First-principles data

compound, symmetry, functional, mean atomic volume [A^3/atom], measured
silver orthoborate, R32, r²SCAN, 13.4, volume = 13.59 Å³/atom (diffraction)
potassium aluminum carbonate hydroxide, Cmcm, r²SCAN, 10.6, -
SrRhTeO6, P312, r²SCAN, 14.1, -
InTaS2, P-6m2, r²SCAN, 20.9, -
Ag2MgScF7, Imm2, r²SCAN, 13.7, -
K6Ge2O7, P21/c, r²SCAN, 18.2, -
Nb5S4, I4/m, r²SCAN, 17.3, -
YCrSbO6, P-31c, r²SCAN+U, 12.2, -
LaTa3O9, P21/m, r²SCAN, 13.2, LaTa3O9 (Pnma): volume = 12.11 Å³/atom (diffraction)
ZrCl3, P63/mcm, r²SCAN+rVV10, 26.2, ZrCl3 (C2/m): volume = 40.84 Å³/atom (diffraction)
BaMo4O8(PO4)2, I-42m, r²SCAN+U, 13.7, volume = 13.55 Å³/atom (diffraction)
Na2PdH2, I4/mmm, r²SCAN, 14.1, -
SrCaTi2O6, Pmc21, r²SCAN, 11.6, -
bismuth disulfide, C2/m, r²SCAN+rVV10, 26.6, -
beryl (Be3Al2Si6O18), -, r²SCAN, 11.7, volume = 11.64 Å³/atom (diffraction)
TlSr2YCu2O7, P4/mmm, r²SCAN, 13.2, -
calcium nitride chloride, R-3m, r²SCAN, 18.9, -
Mn3TeO8, P1, r²SCAN+U, 10.3, -
Ag2HgSnSeS3, Cm, r²SCAN+rVV10, 25.0, -
RbUO3Cl, P21/m, r²SCAN, 21.2, "volume = 20.88 Å³/atom (296 K, diffraction)"
Y2MoO3(SeO3)3, P-1, r²SCAN, 13.2, "volume = 13.04 Å³/atom (298 K, diffraction)"
Ag3PSe4, I-42m, r²SCAN+rVV10, 24.7, -
orthorhombic thallous bromide, -, r²SCAN+rVV10, 32.7, TlBr (Pm-3m): volume = 31.52 Å³/atom (diffraction)
Bi2Ge3Se6, R3m, r²SCAN+rVV10, 25.7, -